First-principles data

## TiNb4C2N3 (R-3m), at 5 GPa
vdW-DF-cx results
mean atomic volume: 10.5 Å3/atom

## NaGeI3 (R3m)
PET-OMat-S (machine-learned potential) results
mean atomic volume: 47.6 Å3/atom

## tetragonal Pb2Cs2Cl3Br3 (P-4m2, no. 115)
PBEsol results
mean atomic volume: 38.0 Å3/atom

## Ru2CoNiSi8 (P2/m), at 3 GPa
PBE results
mean atomic volume: 13.9 Å3/atom

## tetragonal ordered Mg0.2Zn0.8O (I-4m2, no. 119), under an applied pressure of 5 GPa
r2SCAN results
mean atomic volume: 11.5 Å3/atom

## GaMo2C MAX phase, [1-100] axis strained uniaxially by -2.4%
PET-OMat-S (machine-learned potential) results
mean atomic volume: 13.3 Å3/atom

## rhombohedral Y2Lu4O9 (R3, no. 146)
PBEsol results
mean atomic volume: 12.7 Å3/atom

## Pt2NiCu3 (P-3m1), -1% biaxial strain in the (0001) plane
PBE results
mean atomic volume: 13.2 Å3/atom

## rhombohedral Pb7S4Se3 (R-3m, no. 166)
PBE results
mean atomic volume: 28.3 Å3/atom

## L10 GaMn
PW91 results
mean atomic volume: 13.5 Å3/atom

## monoclinic Cu2AgPt (P2/m, no. 10)
PBEsol results
mean atomic volume: 13.8 Å3/atom

## MgBe3O4 (P3m1)
PBEsol results
mean atomic volume: 8.2 Å3/atom

## Ti2NbN3 (Pmmm)
r2SCAN results
mean atomic volume: 10.0 Å3/atom

## orthorhombic Ni2CoLa3 (Pnma, no. 62)
PBE results
mean atomic volume: 22.5 Å3/atom

## orthorhombic Zn3Hg2SeTe4 (Imm2, no. 44)
Stillinger-Weber (force field) results
mean atomic volume: 29.2 Å3/atom

## MnCu3 (Cmmm)
SevenNet-0 (machine-learned potential) results
remark: not the ground state
mean atomic volume: 12.4 Å3/atom

## rhombohedral ordered Ga0.5Al0.5 (R-3m, no. 166)
PBE results
mean atomic volume: 17.4 Å3/atom

## tetragonal TaP (I41md, no. 109)
PET-OMAD-S (machine-learned potential) results
mean atomic volume: 15.4 Å3/atom

## orthorhombic Sn2CuAg5 (Pmm2, no. 25), [010] axis strained uniaxially by -1%
PBE results
mean atomic volume: 18.6 Å3/atom

## CaCoO2 (P4/mmm), +2% uniaxial strain along [100]
PBE results
mean atomic volume: 11.8 Å3/atom

## orthorhombic AlNiCoTi (Pmmm, no. 47)
MACE-MPA-0 (machine-learned potential) results
remark: doubtful: it relaxed to a cell whose proportions differ from the given one's by over 8%
mean atomic volume: 12.6 Å3/atom

## monoclinic In4AuNi7 (P2/m, no. 10)
PBEsol results
mean atomic volume: 13.9 Å3/atom

## orthorhombic Ni2Pt3Ge2Si3 (Cmmm, no. 65), under an applied pressure of 16 GPa
PBE+D3(BJ) results
mean atomic volume: 13.2 Å3/atom

## AlB2-type HfB2 (P6/mmm)
r2SCAN results
mean atomic volume: 9.9 Å3/atom
expt.: volume 9.90 Å³/atom (diffraction)